- PrNi [Cmcm]: LAK volume 23.8 Å³ per atom [expt.: volume = 22.06 Å³/atom (diffraction)]
- hexagonal K<sub>3</sub>SmGa<sub>3</sub>B<sub>12</sub>S<sub>12</sub>I [P6<sub>3</sub>22], r²SCAN-relaxed geometry: G0W0@r²SCAN (remark: 4f levels left out) calculated band gap 4.27 eV [expt.: optical gap = 2.35 eV (diffuse reflectance)]
- CdI2-type CoBr<sub>2</sub>: HSEsol (remark: in its own antiferromagnetic order) net magnetic moment 0.00 μB per atom
- orthorhombic CaBi<sub>2</sub> [Cmcm]: r²SCAN+D4 volume 30.9 Å³ per atom [expt.: volume = 30.82 Å³/atom (diffraction)]
- orthorhombic Cr<sub>2</sub>SiO<sub>4</sub> [Fddd]: r2SCAN meta-GGA lattice constant b 9.654 Å, lattice constant c 11.117 Å [expt.: a = 5.701, b = 9.585, c = 11.165 Å (diffraction, on the paper's own axes)]
- akimotoite (MgSiO<sub>3</sub>): r²SCAN+rVV10 cohesive energy 6.06 eV per atom
- monoclinic CePO<sub>4</sub> [P2<sub>1</sub>/c]: r²SCAN+D4 spin moment of Ce 0.95 μB
- ferroelectric NaNO<sub>2</sub>: vdW-DF-cx lattice constant a 3.580 Å, lattice constant b 5.467 Å, lattice constant c 5.594 Å [expt.: a = 3.642, b = 5.375, c = 5.653 Å (diffraction, on the paper's own axes)]
- eta-AuSn4 [Ccce]: vdW-DF-cx lattice constant a 6.553 Å, lattice constant b 11.732 Å, lattice constant c 6.528 Å [expt.: a = 6.516 Å (298 K, Bond X-ray diffractometry, on the paper's own axes)]
- orthorhombic Cd<sub>4</sub>P<sub>2</sub>I<sub>3</sub> [Pbca]: r2SCAN meta-GGA volume 29.4 Å³ per atom [expt.: volume = 28.83 Å³/atom (diffraction)]
- kagome metal CsTi<sub>3</sub>Bi<sub>5</sub>: optB86b-vdW net magnetic moment 0.00 μB per atom
- pyrochlore Sn<sub>2</sub>Ta<sub>2</sub>O<sub>7</sub>: r²SCANh volume 13.6 Å³ per atom [expt.: volume = 13.04 Å³/atom (diffraction)]
- triclinic K<sub>2</sub>Mo<sub>2</sub>O<sub>7</sub> [P-1]: r²SCANh calculated band gap 4.71 eV
- BiTeI [P3m1]: PBE0 (remark: the highest of several in any direction) LO phonon at Γ 157 cm⁻¹
- γ′-Fe<sub>4</sub>N: revPBE+D3 spin moment of Fe 2.99 μB [expt.: ordered moment = 2 μB (for Fe, face-centre site next to N, approximate)]
- monoclinic Pb<sub>5</sub>S<sub>2</sub>I<sub>6</sub> [C2/m], geometry optimized at the r²SCAN+rVV10 level: HLE17 calculated least direct gap 2.44 eV [expt.: optical gap = 2.0 eV (single crystal, 298 K, approximate value, reflectance)]